Computed values

## LiInS2 (P3m1)
PBEsol results
elastic constant C13: 25.92 GPa
elastic constant C33: 83.22 GPa
elastic constant C44: 4.88 GPa
Poisson's ratio (Hill average): 0.368

## Br2Cl2CsMgRb (No. 107)
r2SCAN results
mean electronic relative permittivity: 2.695
long-wavelength refractive index (mean over directions): 1.641
birefringence (extraordinary less ordinary index): -0.003

## Zr2CO (Pmma)
rSCAN results
density of states within about 0.2 eV of the Fermi level: 0.257 states/eV per atom

## NiSi2Zr2 (No. 127)
PBEsol results
density of states within about 0.2 eV of the Fermi level: 0.472 states/eV per atom
shear modulus (Hill average): 90.14 GPa
Young's modulus (Hill average): 228.1 GPa
elastic constant C11: 234.4 GPa
elastic constant C12: 109.8 GPa
elastic constant C13: 131.0 GPa

## Br2HK (No. 194)
r2SCAN+D3(BJ) results
formation energy: -1.25 eV/atom

## Ca2CoLa4Ni3 (No. 8), -1% biaxial strain in the (001) plane
PBEsol results
density of states within about 0.2 eV of the Fermi level: 0.834 states/eV per atom
energy relative to the unstrained cell: 1.328 meV/atom
mean in-plane stress, positive in tension: -0.862 GPa

## K2NaSb (No. 216)
MACE-MPA-0 (machine-learned potential) results
remark: without LO-TO splitting
highest zone-center phonon frequency: 137 cm-1

## CaPt4Y3Zn2 (No. 5)
PET-OMAD-S (machine-learned potential) results
bulk modulus: 108 GPa

## AuCl2Cs4H (No. 10), +1% uniaxial strain along [010]
DD-RSH-CAM results
calculated band gap: 4.92 eV

## GePbSc2 (No. 6)
HSE06 results
density of states within about 0.4 eV of the Fermi level: 0.434 states/eV per atom
highest zone-centre vibration of the computed cell: 242.4 cm⁻¹
energy of mixing from ScPb and ScGe in the Cmcm structure: 81.02 meV/atom

## PSbSiZn (No. 9), -1.5% biaxial strain in the (001) plane
r2SCAN results
energy relative to the unstrained cell: 3.789 meV/atom
mean in-plane stress, positive in tension: -1.817 GPa

## skippenite (Bi2Se2Te) (No. 166)
LDA results
lowest optical phonon at the zone centre (negative if imaginary): 49.59 cm⁻¹

## Mg2SSe (No. 115)
PET-MAD-S 1.6 (machine-learned potential) results
volume: 24.5 Å³/atom

## AgAu2Cu2 (No. 12)
optB88-vdW results
density of states within about 0.4 eV of the Fermi level: 0.280 states/eV per atom

## CaMgAuAl (Cmc21)
PBEsol results
lowest optical phonon at the zone centre (negative if imaginary): 66.53 cm⁻¹
electron-phonon coupling constant λ: 0.279
electrons' mean free path at 300 K: 10.60 nm

## Ni2PtZn3Zr3 (No. 189)
PBEsol results
lowest optical phonon at the zone centre (negative if imaginary): 101.6 cm⁻¹
resistivity from phonons at 300 K (in the basal plane): 62.94 μΩ cm
resistivity from phonons at 300 K (along c): 40.01 μΩ cm
electron-phonon coupling constant λ: 0.515
electrons' mean free path at 300 K: 3.056 nm

## cesium niobate (No. 160)
LDA results
remark: doubtful
hole mass (harmonic mean over directions): 1.490 m_e

## CdMg2Se2Te4Zn3 (No. 5)
MVS results
mean electron effective mass: 0.21 m_e

## Sr6Ca2N4Se (R3m), +1.6% biaxial strain in the (0001) plane
HSE06 results
volume: 27.3 Å³/atom

## Cd6TeSe5 (P31m)
TM results
formation energy: -0.48 eV/atom

## gadolinium aluminate (No. 167)
PBEsol results
formation energy: -3.37 eV/atom
measured: GdAlO3 (perovskite, Pnma): formation enthalpy -1785 kJ/mol (298 K)

## H2HgNCl (Pmma)
r2SCAN+rVV10 results
volume: 15.0 Å³/atom

## C3Si2Ti (No. 156)
r2SCAN results
volume: 11.2 Å³/atom

## Cu2HfZn (No. 123)
PET-MAD-S 1.6 (machine-learned potential) results
elastic constant C44: 68.77 GPa
Poisson's ratio (Hill average): 0.341
longitudinal speed of sound in a polycrystal: 4.156 km/s
transverse speed of sound in a polycrystal: 2.044 km/s
elastic Debye temperature: 277.6 K

## Pt3Si2Sr (No. 191), on the lattice of SrPt3Ga2
r2SCAN results
mean distance to the nearest neighbour: 2.686 Å
mean distance from the Si site to its 6 nearest neighbours: 2.569 Å

## AgIn3La2 (No. 156)
HISS results
remark: without LO-TO splitting
highest zone-center phonon frequency: 160 cm-1

## Cd3BiClI2 (Pm)
HSE06 results
mean distance from the Bi site to its 4 nearest neighbours: 2.805 Å

## NbRu6Si4W (No. 139), -0.5% uniaxial strain along [001]
PBEsol results
remark: without LO-TO splitting
highest zone-center phonon frequency: 421 cm-1

## Nb3Sb (Pm-3n), at 2 GPa
PET-OMAD-S (machine-learned potential) results
longitudinal speed of sound in a polycrystal: 5.563 km/s
transverse speed of sound in a polycrystal: 3.038 km/s
elastic Debye temperature: 386.6 K
measured: Nb3Sb (Pm-3n) at ambient pressure: Debye temperature 345 K (by calorimetry)

## gamma-Ge3N4 (Fd-3m), +1% uniaxial strain along [001]
r2SCAN results
energy relative to the unstrained cell: 0.932 meV/atom
uniaxial stress, positive in tension: 3.020 GPa

## B7NP6 (R3)
PET-OMat-S+D3(BJ) (machine-learned potential) results
shear modulus (Hill average): 173.7 GPa
Young's modulus (Hill average): 392.5 GPa
elastic constant C11: 418.4 GPa
elastic constant C12: 61.59 GPa
elastic constant C13: 45.85 GPa
elastic constant C33: 446.2 GPa

## CsFe2O4Rb3 (No. 38)
r2SCAN results
volume: 23.7 Å³/atom